{"formula": "ordered Mg₀.₅Hg₀.₅S", "sg": "C2/m", "xc": "DFT-PBEsol", "one-third of the trace of the high-frequency dielectric tensor": 6.034, "n_avg (long-wavelength limit, mean over directions)": 2.457}
{"formula": "L12 NbRh₃", "case": "-1% (111) biaxial strain", "xc": "DFT (r2SCAN)", "density of states within about 0.2 eV of the Fermi energy [states/eV per atom]": 0.515, "⟨v_F⟩ [10⁵ m/s]": 5.594, "⟨σ_∥⟩ (tension positive) [GPa]": -6.337}
{"formula": "ordered BaSe₀.₂₅Te₀.₇₅", "sg": "Pmmm", "case": "-1.6% (001) biaxial strain", "xc": "DFT (r2SCAN)", "minimum optical phonon frequency ω_min at the Γ point (imaginary modes negative) [cm-1]": 41.19, "one-third of the trace of the high-frequency dielectric tensor": 5.261, "n_avg (long-wavelength limit, mean over directions)": 2.294}
{"formula": "AlB2-type hafnium diboride", "case": "+2.25% (10-10) biaxial strain", "experiment": "unstrained HfB2 (P6/mmm): volume = 9.90 Å³/atom (diffraction)", "xc": "WC", "V/N [Å³/atom]": 10.2}
{"formula": "Y₃AuZn₂", "sg": "P-3m1", "xc": "MACE-MPA-0 (machine-learned potential)", "Hill-averaged shear modulus G_H [GPa]": 31.07, "modulus of elasticity (Hill average) [GPa]": 80.30, "C11 [GPa]": 110.9, "C12 [GPa]": 44.36, "C13 [GPa]": 40.07, "C33 [GPa]": 109.1}
{"formula": "Nb₂Si₃C₅", "sg": "R3m", "xc": "DFT (r2SCAN)", "V/N [Å³/atom]": 11.9}
{"formula": "LaNiGa", "sg": "C2/m", "xc": "DFT-PBEsol", "polycrystalline longitudinal sound velocity [km s⁻¹]": 3.672, "S-wave velocity of the polycrystalline material [km s⁻¹]": 1.585, "θ_D from elastic constants [K]": 198.0}
{"formula": "Hg₆S₄SeTe", "sg": "P3m1", "xc": "DFT-PBEsol", "remark": "without LO-TO splitting", "highest optical phonon frequency at Γ [cm-1]": 271}
{"formula": "ordered Mg₀.₁₂₅Cd₀.₈₇₅S", "sg": "P3m1", "xc": "mBEEF", "CBM effective mass [m_0]": 0.20}
{"formula": "TaNbMo2", "sg": "P4/mmm", "xc": "DFT-PBEsol", "density of states within about 0.2 eV of the Fermi energy [states/eV per atom]": 0.594, "⟨v_F⟩ [10⁵ m/s]": 7.393, "Hill-averaged shear modulus G_H [GPa]": 92.32, "modulus of elasticity (Hill average) [GPa]": 245.8, "C11 [GPa]": 413.8, "C12 [GPa]": 158.2}
{"formula": "SrMg₂In₃Pd₂", "sg": "Cm", "xc": "hybrid DFT (HSE06)", "V/N [Å³/atom]": 23.1}
{"formula": "Ca₄TeSBr₂", "sg": "P2/m", "xc": "DFT (r2SCAN)", "density ρ [g/cm3]": 3.644, "mean nearest-neighbour distance [Å]": 2.907, "cell parameter a [Å]": 7.317, "b-axis length [Å]": 4.249, "c-axis lattice parameter [Å]": 7.465, "conventional unit-cell parameter β [degrees]": 109.6}
{"formula": "YGaF6", "sg": "Fm-3m", "xc": "PET-MAD-S 1.6+D3(BJ) (machine-learned potential)", "V/N [Å³/atom]": 16.7}
{"formula": "rock-salt lanthanum monoxide", "sg": "Fm-3m", "case": "+3% (001) biaxial strain", "xc": "rVV10", "V/N [Å³/atom]": 18.4}
{"formula": "GeSe₂ (germanium diselenide)", "sg": "R-3m", "xc": "rVV10", "V/N [Å³/atom]": 23.4}
{"formula": "CsNaOsO₄", "sg": "I-4", "case": "-1.5% biaxial (100) strain at constant perpendicular cell length", "xc": "DFT-PBEsol", "E_strain [meV atom⁻¹]": 1.260, "⟨σ_∥⟩ (tension positive) [GPa]": -0.610}
{"formula": "V3Ru", "sg": "Immm", "xc": "optPBE-vdW", "V/N [Å³/atom]": 13.4}
{"formula": "WTiAl₁₀", "sg": "P312", "xc": "SG4", "V/N [Å³/atom]": 15.5}
{"formula": "ordered In₀.₂₅Ga₀.₂₅Al₀.₅N", "sg": "I-42m", "case": "+1.2% (001) biaxial strain", "xc": "GW (G0W0 from r2SCAN)", "computed minimum direct band gap [eV]": 3.268}
{"formula": "InSiTe₃", "sg": "P-31m", "xc": "r2SCAN+D3(BJ)", "computed minimum direct band gap [eV]": 0.966}
{"formula": "Ba₂CuO₃", "sg": "Immm", "case": "+1% axial strain in the [001] direction", "xc": "HSE03", "minimum optical phonon frequency ω_min at the Γ point (imaginary modes negative) [cm-1]": 86.53}
{"formula": "ZrNbAl4", "sg": "F-43m", "case": "+1% biaxial strain in the (001) plane", "xc": "hybrid DFT (HSE06)", "V/N [Å³/atom]": 16.8}
{"formula": "In₃Al₃NP₅", "sg": "P3m1", "case": "+1% axial strain in the [1-100] direction", "xc": "DFT (r2SCAN)", "cell parameter a [Å]": 3.941, "c-axis lattice parameter [Å]": 19.23, "density ρ [g/cm3]": 3.841, "mean nearest-neighbour distance [Å]": 2.341, "minimum first-shell distance around N [Å]": 2.169, "maximum first-shell bond length around nitrogen [Å]": 2.352}
{"formula": "LuTe (lutetium monotelluride)", "sg": "P-6m2", "case": "with the lattice vectors of ZrTe", "xc": "DFT-PBEsol", "remark": "without LO-TO splitting", "highest optical phonon frequency at Γ [cm-1]": 203}
{"formula": "HfRuBr₆", "sg": "P-31m", "xc": "TM", "remark": "doubtful: it includes the strain energy of another functional's geometry", "enthalpy of formation [eV atom⁻¹]": -1.18}
{"formula": "anti-ThCr2Si2-type Er₂BiO₂", "sg": "I4/mmm", "xc": "hybrid DFT (HSE06)", "V/N [Å³/atom]": 19.8}
{"formula": "Cu₃Si₂", "sg": "R-3m", "case": "shear strain of +2.25% between the [0001] and [1-100] directions", "xc": "hybrid DFT (HSE06)", "computed energy band gap [eV]": 0.00}
{"formula": "Na₂HfSeO₆", "sg": "R-3", "xc": "DFT-PBEsol", "θ_D from elastic constants [K]": 569.1}
{"formula": "SrTiSi₂O₇", "sg": "Cmcm", "xc": "r2SCAN+D3(BJ)", "enthalpy of formation [eV atom⁻¹]": -3.25}
{"formula": "ordered Hg₀.₁₂₅Zn₀.₈₇₅Se", "sg": "P3m1", "case": "with the lattice vectors of HgZn₇S₈", "xc": "RS-DDH", "computed energy band gap [eV]": 1.84}
{"formula": "InAl₂P₃", "sg": "Imm2", "case": "+1.2% (001) biaxial strain", "xc": "M05", "computed minimum direct band gap [eV]": 3.476}
{"formula": "PdPtSn₄", "sg": "P4/mmm", "xc": "MACE-MPA-0 (machine-learned potential)", "bulk elastic modulus [GPa]": 78}